formula  space group  system  functional  remark  result  measured
ZB AlN:Zn (Zn on 18.8% of cation sites, compensating V_N on 6.25% of N sites)  -  fully relaxed, single Al39Zn9N45 SQS  r2SCAN+rVV10  not checked against measurements  lattice parameter a 4.429 Å  -
anatase TiO2/GeO2 (001) superlattice  -  period of 2 + 2 cation planes, relaxed to zero stress, P21/m symmetry, axes a ≤ b referred to the ideal anatase cell  DFT (PBEsol)  not checked against measurements  lattice parameter a 3.692 Å; length of lattice vector b 3.739 Å; c lattice parameter 9.543 Å; cell volume divided by the number of formula units 32.93 Å3; max(abs(α − 90°), abs(β − 90°), abs(γ − 90°)) 0.9 °  -
polar o-phase ZrO2 (Pca2_1) doped with Ca on 3.12% of cation sites, with 1.56% of the O sites vacant for charge compensation and a further 1.56% vacant uncompensated  -  fully relaxed, single Zr31CaO62 SQS  DFT (LDA)  not checked against measurements  lattice parameter a 5.209 Å; unit-cell dimension along the b axis 5.016 Å; c-axis lattice constant 5.045 Å  -
zinc blende GaN with Ca on 4.17% of the cation sites and Hf on 4.17% of the cation sites  -  stress-free, one quasi-random Ga44Ca2Hf2N48 cell  DFT (PBEsol)  not checked against measurements  lattice parameter a 4.545 Å  -
orthorhombic lutetium monosilicide  Cmcm  -  DFT (PBEsol)  -  lattice parameter a 4.096 Å; length of lattice vector b 10.1574 Å; c lattice constant 3.7213 Å  a = 4.15, c = 3.75 Å (on the paper's own axes)
rock-salt yttrium bismuthide  Fm-3m  -  DFT (r2SCAN)  without dispersion, so weakly bound layers or chains may lie too far apart  lattice parameter a 6.323 Å  a = 6.261 Å
Ti-substituted Al0.67Sc0.33N in the rocksalt structure (cation-site occupancy: 12.5% Ti, 4.17% compensating vacancies)  -  fully relaxed, single Al24Sc16Ti6N48 SQS  DFT (r2SCAN)  not checked against measurements  lattice parameter a 4.248 Å  -
Sc-substituted wurtzite AlN (41.7% cation-site substitution)  -  fully relaxed, single Al28Sc20N48 SQS  DFT (r2SCAN)  -  lattice parameter a 3.307 Å; c-axis lattice constant 5.009 Å  -
TiO2 with a rutile-type crystal structure  -  (100) film clamped to the lattice of SnO2, space group Pnn2, the ideal rutile cell's axes  DFT (PBEsol)  not checked against measurements  lattice parameter a 4.349 Å; length of lattice vector b 4.769 Å; c lattice parameter 3.211 Å; cell volume divided by the number of formula units 33.30 Å3  -
zinc blende GaN co-doped with 8.33% Zn and 4.17% Ta on the cation sites  -  fully relaxed, single Ga42Zn4Ta2N48 SQS  r2SCAN+rVV10  not checked against measurements  lattice parameter a 4.514 Å  -
rutile TiO2 with 1 Sn for Ti in 8 formula units  -  (110) film clamped to the lattice of SnO2, space group Cm, the ideal rutile cell's axes a ≤ b  r2SCAN+rVV10  not checked against measurements  lattice parameter a 4.606 Å; length of lattice vector b 4.606 Å; c lattice parameter 3.201 Å; cell volume divided by the number of formula units 33.88 Å3; max(abs(α − 90°), abs(β − 90°), abs(γ − 90°)) 3.7 °  -
V2CAs  P63/mmc  -  DFT (r2SCAN)  -  lattice parameter a 3.109 Å; c lattice constant 11.252 Å  a = 3.113 Å (powder, X-ray diffraction)